Ge2InGaTe5 [P3m1] was studied in rev-vdW-DF2, where its formation energy equals -0.15 eV atom⁻¹.
Within PBEsol, ordered Ba0.5Sr0.5Ti0.5Zr0.5O3 [Pmmm] is found to have a formation energy of -3.28 eV atom⁻¹.
Within PBE, Ca4AsNbS8 [C2/m] is found to have a formation energy of -1.28 eV atom⁻¹.
Within r2SCAN, Al1 In2 Pb1 Sr2 [P3m1] (remark: doubtful: it includes the strain energy of another functional's geometry) is found to have a formation energy of -0.46 eV atom⁻¹.
Ca2 Cu1 O4 Sb1 [P4/mmm] was studied in PBE, where its formation energy equals -1.69 eV atom⁻¹.
Hg3 Pb3 Se8 Zn2 [Cmm2] was studied in PET-OMat-S (machine-learned potential), where its formation energy equals -0.36 eV atom⁻¹.
Ag1 Cu1 In2 Ni4 [Pm] was studied in AM05 (remark: doubtful: it includes the strain energy of another functional's geometry), where its formation energy equals -0.04 eV atom⁻¹.
ordered MoS0.75Se0.75Te0.5 [Pm] was studied in PBE+D3(BJ), where its formation energy equals -0.67 eV atom⁻¹.
Within PBE, Co1 Ti1 [R-3m] is found to have a formation energy of -0.08 eV atom⁻¹. In experiments on Co1 Ti1 (Pm-3m), the formation enthalpy is -82.6 kJ/mol (298 K, direct synthesis calorimetry).
rock-salt mercury selenide was studied in PET-OMAD-S (machine-learned potential), where its formation energy equals -0.11 eV atom⁻¹. In experiments on HgSe (α, F-43m), the formation enthalpy is -57.011 kJ/mol, or -0.29544 eV/atom (298 K).
Within SevenNet-0 (machine-learned potential), Ag1 Ge2 O6 Sc1 [R-3] is found to have a formation energy of -1.82 eV atom⁻¹.
ordered PbHf0.5Zr0.5O3 [P4/mmm] was studied in MACE-MPA-0 (machine-learned potential), where its formation energy equals -2.62 eV atom⁻¹.
Within PBEsol, AuSbTe2 [P3m1] is found to have a formation energy of 0.15 eV atom⁻¹.
Within PBEsol, ZrO2 [C2/m] (remark: doubtful) is found to have a formation energy of -3.44 eV atom⁻¹. When ZrO2 (phase not stated) is measured, the formation enthalpy is -1097 kJ/mol (298 K).
Within PBE, Au3 In2 Pd3 Sn1 [P3m1] is found to have a formation energy of -0.21 eV atom⁻¹.
GaB3N2As2 [R3m] was studied in PET-OMat-S (machine-learned potential), where its formation energy equals -0.09 eV atom⁻¹.
Within PBE, Ba1 Pb2 Se7 Zr1 [Imma] (remark: doubtful: it includes the strain energy of another functional's geometry) is found to have a formation energy of -0.76 eV atom⁻¹.
ordered Ba0.5Sr0.5TiO3 [P4mm] was studied in SevenNet-0 (machine-learned potential), where its formation energy equals -3.16 eV atom⁻¹.
Ge1 Ir3 Si3 Zr1 [Pm] was studied in PW91 (remark: doubtful: it includes the strain energy of another functional's geometry), where its formation energy equals -0.54 eV atom⁻¹.
Within PBE, titanium carbide [P63/mmc] is found to have a formation energy of -0.64 eV atom⁻¹. Experiment gives TiC (Fm-3m) a formation enthalpy of -184.1 kJ/mol (298.15 K, oxygen bomb calorimetry).
Within PBE+SOC, Nb1 Ru1 [R-3m] is found to have a formation energy of 0.08 eV atom⁻¹.
Within PBE, Fe3 Ni4 Pd4 Pt1 [Pmm2] is found to have a formation energy of -0.09 eV atom⁻¹.
Within MACE-MPA-0 (machine-learned potential), O6 Sn1 Sr2 Ti1 [Amm2] is found to have a formation energy of -2.81 eV atom⁻¹.
Within LDA, antifluorite magnesium stannide is found to have a formation energy of -0.24 eV atom⁻¹. Experimentally, Mg2Sn (Fm-3m) has a formation enthalpy of -80.5 kJ/mol (CaF2 type (C1), 298 K).